Calculated properties

Q: What does HSE06 give for rock-salt ZnO (Fm-3m)?
A: The calculated lowest direct bandgap is 3.889 eV.
In experiments on ZnO (P63mc), the band gap is 3.3 eV (298 K).

Q: What does vdW-DF-cx give for HfTa₂Nb₂N₅ (No. 166)?
A: The calculated band gap is 0.0 eV.

Q: What does HSE06@PBE give for Pb₂HfZrO₆ (No. 38) (pressure: 12 GPa)?
A: The calculated band gap is 3.6 eV.

Task: estimate the GGA-PBE result for Cu₃TeS₃Cl (No. 160) ((11-20)-plane biaxial strain: -0.5%).
Answer: softest optical mode frequency at q = 0 (negative if unstable) 53.77 1/cm

Task: estimate the GGA-PBE result for HfZr₂WN₄ (No. 156) (pressure: 4.5 GPa).
Answer: volume per atom 11 A^3/atom

Q: What does revPBE give for Mn₃FeSi₄ (No. 146)?
A: The density of states N(E) averaged over approximately EF ± 0.2 eV is 1.113 states/eV per atom.

Task: estimate the vdW-DF result for Cs (caesium) (No. 229).
Answer: bulk modulus 7 GPa
Measurements on Cs (Im-3m) find a bulk modulus of 2 GPa (300 K).

Task: estimate the LDA result for Ni₂GeSi (No. 4).
Answer: density of states N(E) averaged over approximately EF ± 0.2 eV 0.388 states/eV per atom

Q: What does r²SCAN give for GeSi₅N₈ (No. 82) ((100)-plane biaxial strain: +1.5%)?
A: The calculated lowest direct bandgap is 4.052 eV.

Task: estimate the rev-vdW-DF2 result for Mo₂SeTe₃ (No. 156) (uniaxially strained by -2% along [0001]).
Answer: mean transverse strain ε_trans 0.173 %

Q: What does EAM (force field) give for CuCo₃ (No. 123) (remark: without LO-TO splitting)?
A: The highest Γ-point phonon frequency is 310 1/cm.

Q: What does GGA-PBEsol give for Zr₂HfTiO₈ (No. 71) (+1.6% biaxial (001) strain at constant perpendicular cell length)?
A: The mean nearest-neighbour distance is 2.039 Å, the shortest Zr–X distance (X in the first shell) is 2.101 Å and the longest center-to-vertex distance in the Zr coordination polyhedron is 2.117 Å.

Task: estimate the GGA-PBE result for MnCoP (P-62m).
Answer: volume per atom 11 A^3/atom
In the lab, MnCoP (Pnma) shows a volume of 11.64 Å³/atom (diffraction).

Task: estimate the GGA-PBEsol result for HfSn₃O₈ (No. 47) (pressure: 1.5 GPa).
Answer: me* 0.20 m_0

Task: estimate the MACE-MPA-0 (machine-learned potential) result for Mn₃Pd₂Ni₂ (No. 160) (remark: not the ground state; without LO-TO splitting).
Answer: highest Γ-point phonon frequency 247 1/cm

Q: What does GGA-PBEsol give for SnGeSi₄N₈ (No. 6) (uniaxially strained by +3% along [001])?
A: The length of lattice vector a is 7.753 Å, the cell length b is 3.011 Å, the lattice constant c is 8.138 Å, the calculated density is 4.186 g/cc, the mean nearest-neighbour distance is 1.768 Å and the shortest N–X distance (X in the first shell) is 1.705 Å.

Q: What does LDA give for Nb2HfO6 (P42/mnm)?
A: The calculated band gap is 0.0 eV.

Q: What does revTPSS give for In₂GaAlAs₄ (No. 8) (remark: doubtful: it includes the strain energy of another functional's geometry)?
A: The formation enthalpy is -0.2 eV per atom.

Task: estimate the LDA result for MnS2 (Pa-3).
Answer: density of states N(E) averaged over approximately EF ± 0.4 eV 0.753 states/eV per atom, spin polarization P close to the Fermi level -91.96 % and largest on-site spin moment 1.045 Bohr magnetons
As measured, MnS2 (pyrite, Pa-3) has an ordered moment of 5 μB (for Mn).

Task: estimate the rev-vdW-DF2 result for PbCdTe₂ (No. 187) (pressure: 3 GPa).
Answer: volume strain εV -11.60 %

Task: estimate the GGA-PBE result for a freestanding sheet of HfSe₂ (hafnium(IV) selenide) (biaxial strain ε∥ = +1.6%) (remark: without LO-TO splitting).
Answer: highest Γ-point phonon frequency 216 1/cm

Q: What does GGA-PBEsol give for BaSrZrPbO₆ (No. 216) (remark: without LO-TO splitting)?
A: The highest Γ-point phonon frequency is 772 1/cm.

Task: estimate the GGA-PBE result for a freestanding sheet of GeSb₂Se₄ (remark: doubtful).
Answer: E_vac − E_CBM 4.8 eV

Q: What does r2SCAN+D4 give for CuGaO₂ (copper(I) gallium oxide) (No. 156) (remark: doubtful: the average over energy may be far from the value at the Fermi level itself, and can even change the other way)?
A: The density of states N(E) averaged over approximately EF ± 0.2 eV is 0.333 states/eV per atom.